Computed values

At the PBEsol level, LiCa2AlSe4 (I-4) shows a volume of 28.0 Å³/atom.
According to SevenNet-0 (machine-learned potential), CuAgSi4As6 (Cm) has a lowest optical phonon at the zone centre (negative if imaginary) of 47.09 cm⁻¹.
According to SevenNet-l3i5 (machine-learned potential), HfRuNiSi2 (Cccm) (remark: without LO-TO splitting) has a top optical phonon of 488 cm-1.
According to r2SCAN+SOC, FeAl6Ge2 (P-62m) has a density of states within about 0.2 eV of the Fermi level of 0.271 states/eV per atom.
At the optPBE-vdW level, Ti4ZrSe10 (P-3m1) shows an energy of formation of -1.19 eV/atom.
At the optB86b-vdW level, NbWMn2 (Fm-3m) shows a density of states within about 0.2 eV of the Fermi level of 1.040 states/eV per atom and a mean Fermi velocity of 2.695 10⁵ m/s.
According to optB88-vdW, Ti2ZrMoC4 (C2/m) (remark: doubtful: it includes the strain energy of another functional's geometry) has an energy of formation of -0.74 eV/atom.
At the HSE06 level, ZnHgSSe (P3m1) (under biaxial strain of -1.5% in the (10-10) plane) shows a volume of 24.2 Å³/atom.
According to PBEsol, UPd2Ga2 (I4/mmm) has an energy of formation of -0.34 eV/atom.
At the rVV10 level, C3H3N7O3 (P-1) (under biaxial strain of +1.6% in the (100) plane) shows a volume of 10.9 Å³/atom. Experimentally, unstrained C3H3N7O3 (P-1) has a volume of 10.86 Å³/atom (150 K, diffraction).
According to r2SCAN, ZrTi3Pt4In2Sb2 (C2) (lattice fixed to that of ZrTi3Ni4In2Sb2) has a hole mass (harmonic mean over directions) of 0.854 m_e.
According to PBEsol, Zr8W (I4/mmm) (+1% biaxial strain parallel to (001), zero out-of-plane strain) has a density of states within about 0.2 eV of the Fermi level of 1.541 states/eV per atom, an energy relative to the unstrained cell of 2.698 meV/atom and a mean in-plane stress, positive in tension of 1.944 GPa.